Simulation summary

compound; symmetry; system; theory; remark; volume [Å^3/atom]; experiment
Tl2Li4CSe; R-3m; -; DFT-PBE; -; 19; -
tetragonal BTO; -; -; MACE-MPA-0 (machine-learned potential); -; 13; volume 12.86 Å³/atom (diffraction)
Al3Ag; Cmmm; -0.8% [010] uniaxial strain; DFT-PBE; -; 17; -
monoclinic NbTe2; C2/m; +1.6% biaxial strain in the (001) plane; PBE+D3(BJ); -; 25; unstrained NbTe2 (C2/m): volume 26.20 Å³/atom (diffraction)
Ge15Si; P3m1; +2.4% biaxial strain in the (0001) plane; PET-OMAD-S (machine-learned potential); -; 23; -
Al3CuCo2W2; Pmmm; ε_biax = +0.75% in the (100) plane; PET-OMat-S (machine-learned potential); doubtful: it relaxed to a cell whose proportions differ from the given one's by over 8%; 14; -
SnSiO4; Pmmm; at 20 GPa; PET-OMat-S (machine-learned potential); -; 10; -
ReMoS3Se; P3m1; ε_biax = +0.5% in the (0001) plane; PBE+D3(BJ); -; 18; -